{"compound": "indium(III) arsenide (InAs)", "space_group": "P42/mnm", "expt.": "InAs (F-43m): volume 27.79 Å³/atom (diffraction)", "method": "PET-OMAD-S (machine-learned potential)", "volume [Å³/atom]": 29.9}
{"compound": "InGaAl2Sb3As", "space_group": "Cm", "method": "r²SCAN", "bulk modulus [GPa]": 62}
{"compound": "CdHgSe2", "space_group": "Cm", "method": "r²SCAN", "lattice constant a [Å]": 16.09, "lattice constant b [Å]": 4.360, "lattice constant c [Å]": 7.530, "density [g/cm³]": 6.691, "mean distance to the nearest neighbour [Å]": 2.661, "β of the conventional cell [°]": 117.8}
{"compound": "Mg2Ge2PBi3", "space_group": "C2", "system": "shear strain of +4.5% between the [001] and [010] directions", "method": "PBEsol", "lowest optical phonon at the zone centre (negative if imaginary) [cm⁻¹]": 24.90}